Calculations on hexagonal Ba₂H₃NO₆ in P6̄2m (+2% axial strain along [0001] at fixed cross-section) with DFT-PBEsol (remark: without LO-TO splitting) yield a top optical phonon of 3665 cm-1.
Calculations on tetragonal NaSb in P4/mmm (biaxially strained by +1% in the (001) plane) with PET-OMat-S (machine-learned potential) (remark: without LO-TO splitting) yield a top optical phonon of 169 cm-1.
Calculations on rhombohedral ordered In₀.₈Ga₀.₂P₀.₆As₀.₄ in R3m with PBE+D3 (remark: without LO-TO splitting) yield a top optical phonon of 326 cm-1.
Calculations on orthorhombic ordered AlSb₀.₅As₀.₅ in Pmn2₁ with DFT-r2SCAN (remark: without LO-TO splitting) yield a top optical phonon of 367 cm-1.
Calculations on In4SbP3 in P-43m with DFT-PBE (remark: without LO-TO splitting) yield a top optical phonon of 283 cm-1.
Calculations on tetragonal PbSb₂Te₄ in I4̄m2 with SevenNet-0 (machine-learned potential) (remark: without LO-TO splitting) yield a top optical phonon of 100 cm-1.
With DFT-PBE, we obtain for cubic Al₂NiCo in Fm3̄m (remark: without LO-TO splitting) a top optical phonon of 339 cm-1.
With SevenNet-0 (machine-learned potential), we obtain for rhombohedral MoTiCN in R3m (remark: without LO-TO splitting) a top optical phonon of 518 cm-1.
Calculations on hexagonal ordered W₀.₅Mo₀.₅S₂ in P6̄m2 (biaxially strained by +2% in the (0001) plane) with PBE+D3(BJ) (remark: without LO-TO splitting) yield a top optical phonon of 458 cm-1.
With DFT-PBEsol, we obtain for NbGa3 in I4/mmm (remark: without LO-TO splitting) a top optical phonon of 255 cm-1.
Calculations on rhombohedral ordered LiTa₀.₅Nb₀.₅O₃ in R3 with DFT-r2SCAN (remark: without LO-TO splitting) yield a top optical phonon of 903 cm-1.
Calculations on trigonal TaWZrC₃ in P3m1 with PET-OMAD-S (machine-learned potential) (remark: without LO-TO splitting) yield a top optical phonon of 699 cm-1.
With DFT-PBEsol, we obtain for tetragonal ordered SnHf₀.₅Ti₀.₅O₃ in I4mm (remark: without LO-TO splitting) a top optical phonon of 817 cm-1.
Calculations on trigonal Hg₂SrAs₂ in P3̄m1 with PET-OMAD-S (machine-learned potential) (remark: without LO-TO splitting) yield a top optical phonon of 148 cm-1.
Calculations on Zn2SSe in P-4m2 (-1.5% uniaxial strain along [100], other dimensions held) with Stillinger-Weber (force field) (remark: without LO-TO splitting) yield a top optical phonon of 448 cm-1.
Calculations on orthorhombic SiSe₂ with PBE+D3(BJ) (remark: without LO-TO splitting) yield a top optical phonon of 492 cm-1. In the lab, it shows a highest zone-centre phonon of 515 cm⁻¹ (bulk chain structure of edge-sharing tetrahedra, Raman).